formula  space group  case  method  result  expt.
Li2CdGe  P63/mmc  -  r2SCAN+D4  formation enthalpy -0.32 eV/atom  -
AlRuO4  Cmmm  -  r²SCAN  formation enthalpy -1.97 eV/atom  -
CuIn₂O₄  #74  -  r2SCAN+U  shear modulus of elasticity 46 GPa; Young's modulus 125 GPa  -
Ba₃HfO₅  #71  -  r²SCAN  volume per atom 17.9 Å^3/atom  -
LaInO₃  #62  -  r²SCAN  volume per atom 15.7 Å^3/atom  volume = 13.97 Å³/atom (295 K, diffraction)
CrNb₆O₄  #107  j: 0.85, double counting: following, bands: pbesol, kelvin: 600  PBEsol+DMFT at 600 K with J = 0.85 eV, paramagnetic  energy gap from paramagnetic DMFT 0.0 eV; DMFT mass renormalization 1.50; Sommerfeld coefficient γ per formula unit from DMFT 17.8 mJ/(mol K²); largest screened local moment along one axis from paramagnetic DMFT 1.13 Bohr magnetons; maximum instantaneous local moment along a single axis (DMFT) 2.46 Bohr magnetons  -
CoGaAl₂  #136  -  r²SCAN  theoretical density 5.04 g/cm^3; decomposition energy (negative if stable) 25 meV atom⁻¹; cohesion energy 3.99 eV/atom; density of states at the Fermi level 0.21 per eV per atom  -
Cu2GaO4  Imma  -  r2SCAN+U  largest atom-resolved magnetic moment 0.98 Bohr magnetons; μ_0M_s 0.00 T; magnetic energy difference ΔE = E_other − EFM (lowest-energy other order) -1 meV per magnetic atom  -
Ta₅Ge  #115  -  r²SCAN  net magnetic moment μ 0.00 Bohr magnetons per atom  -
ZnGaSnSb₃  #160  -  r2SCAN+rVV10  volume per atom 28.4 Å^3/atom  -
Co₃AsP  #38  -  r2SCAN+rVV10  calculated band gap Eg 0.00 eV  -
MgZn₂O₃  #71  -  r²SCAN  formation enthalpy -2.02 eV/atom  -
ZnGeP₂  #115  -  HSE06  calculated min. direct gap 1.12 eV; calculated band gap including spin-orbit coupling 0.90 eV  ZnGeP2 (chalcopyrite, I-42d): band gap = 2.2 eV (298 K); ZnGeP2 (phase not stated): smallest direct gap = 2.46 eV (120 K, thermoreflectance)
BaYNiO₄  #62  -  r2SCAN+U  formation enthalpy -2.66 eV/atom  -
SrBiCrTcO6  R3  -  r²SCAN  largest atom-resolved magnetic moment 2.30 Bohr magnetons; μ_0M_s 0.00 T; magnetic energy difference ΔE = E_other − EFM (lowest-energy other order) -108 meV per magnetic atom  -
Li₂HgSiTe₄  #82  -  HSE06 with spin-orbit coupling  calculated band gap Eg 2.08 eV  -